First-principles data

compound, symmetry, system, method, remark, result, experimental value
Ga3Al3P4As2, Pmm2, "Sb substituting for As (site 2 of 2), 1 in 4", PBE, -, a-axis length 3.977 Å; b-axis lattice constant 3.978 Å; c lattice constant 16.86 Å; average bond length at the dopant site (4 nearest neighbors) 2.598 Å; volumetric strain based on volume per atom 2.147 %, -
CrSBr, "Pmmn, #59", -, rev-vdW-DF2, -, a-axis length 3.522 Å; b-axis lattice constant 4.708 Å; c lattice constant 7.978 Å; mass per unit volume 4.116 g/cm3; nearest-neighbor distance averaged over all atoms 2.422 Å; average interlayer distance d 7.978 Å, "a = 3.507, b = 4.748, c = 7.934 Å (orthorhombic FeOCl-type, 160 K, Pmnm setting, neutron powder diffraction, on the paper's own axes), density 4.148 g/cm³ (single crystal, 100 K, X-ray density, single-crystal X-ray diffraction)"
Na₁₄Mn₂O₉, "P3̄, #147", "As substituting for O (site 3 of 3), 1 in 9", PBEsol, -, a-axis length 6.830 Å; c lattice constant 9.787 Å; average bond length at the dopant site (8 nearest neighbors) 2.762 Å; volumetric strain based on volume per atom 11.36 %, -
GeSi₅, "P1̄, #2", "As substituting for Ge, 1 in 4", PBE, -, a-axis length 3.902 Å; b-axis lattice constant 6.763 Å; c lattice constant 10.28 Å; average bond length at the dopant site (4 nearest neighbors) 2.472 Å; volumetric strain based on volume per atom -0.314 %, -
B33 ZrNi, "Cmcm, #63", "Mn substituting for Ni, 8.33% Mn", PBEsol, -, a-axis length 3.241 Å; b-axis lattice constant 9.829 Å; c lattice constant 4.047 Å; average bond length at the dopant site (9 nearest neighbors) 2.656 Å; volumetric strain based on volume per atom -0.277 %, -
Sn₄SSe₂Te, "Pm, #6", -, rev-vdW-DF2, -, a-axis length 4.574 Å; b-axis lattice constant 4.219 Å; c lattice constant 11.67 Å; mass per unit volume 5.845 g/cm3; nearest-neighbor distance averaged over all atoms 2.771 Å; lattice angle β of the conventional cell 90.05 degrees, -
PtNiSi2, Pmn21, "In substituting for Si (site 2 of 2), 25% In", PBEsol, doubtful, a-axis length 3.601 Å; b-axis lattice constant 5.183 Å; c lattice constant 6.356 Å; average bond length at the dopant site (8 nearest neighbors) 2.790 Å; volumetric strain based on volume per atom 10.09 %, -
V2AlC MAX phase, P63/mmc, "Pb substituting for Al, 1 in 8", r2SCAN, -, a-axis length 2.913 Å; c lattice constant 13.15 Å; average bond length at the dopant site (12 nearest neighbors) 2.852 Å; volumetric strain based on volume per atom 2.241 %, -